DFT results

| formula | space group | case | method | result | experiment |
|---|---|---|---|---|---|
| hcp Sc(10-10) | - | - | r2SCAN meta-GGA | workfunction 3.59 eV | Sc (P63/mmc): work function 3.5 eV |
| thallium copper hafnium selenide Tl2Cu2Hf3Se8 | C2/m, #12 | neutral selenium vacancy (VSe) | r2SCAN+rVV10 | change in net spin moment caused by a single vacancy 0.00 μB | - |
| KAg2PS4 | I-42m, #121 | - | r2SCAN meta-GGA | calculated density 3.79 g/cm^3; energy relative to competing phases -19 meV/atom; cohesive energy E_c 3.32 eV per atom | - |
| TiPtAl intermetallic | P63/mmc, #194 | (10-12) surface plane | r2SCAN meta-GGA | surface energy 1.75 J m⁻² | - |
| sulvanite Cu3VS4 | - | - | r2SCAN meta-GGA | total magnetic moment per atom 0.00 Bohr magnetons per atom | - |
| SiSe | Cmc21, #36 | - | HSE06+D3 | theoretical minimum direct band gap 1.38 eV; theoretical band gap in the presence of spin-orbit coupling 1.24 eV; calculated density 3.84 g/cm^3; energy relative to competing phases 46 meV/atom | - |
| strontium aluminum oxide SrAl2O4 | C2, #5 | - | r2SCAN meta-GGA | ε_s 10.6 | - |
| monoclinic GaAlO3 | - | - | HSE06 hybrid DFT | theoretical minimum direct band gap 5.26 eV | GaAlO3 (alloy, R-3c): band gap 6.45 eV (film, XPS energy-loss onset) |
| TiNbC | P3m1 | no spin | r2SCAN meta-GGA | heat of formation -0.62 eV per atom | - |
| Ta2SiC | P63/mmc, #194 | - | r2SCAN meta-GGA | heat of formation -0.57 eV per atom | - |
| silver mercury tin selenide Ag4Hg3Sn2Se9 | P1, #1 | - | HSE06 with spin-orbit coupling where it matters, at 300 K | hole density-of-states effective mass (HSE06) 0.87 m₀ | - |
| Mg3RhIn intermetallic | Cmcm, #63 | neutral magnesium vacancy (VMg), Mg-rich | r2SCAN meta-GGA | formation energy 1.04 eV | - |